Calculated properties

Formula	Space group	Case	experiment	Theory	Result
Sn2Si4C3Ge3	#156	-	-	rev-vdW-DF2	volume 17.5 Å³/atom
MoPt2-type VNi2	-	pressure: 3 GPa	VNi2 (Immm): a = 2.559, b = 3.549, c = 7.641 Å (diffraction, on the paper's own axes)	PBE	lattice constant a 2.522 Å; lattice constant b 3.550 Å; lattice constant c 7.577 Å; density 8.242 g/cm³; mean distance to the nearest neighbour 2.511 Å; shortest distance from Ni to its first shell of neighbours 2.508 Å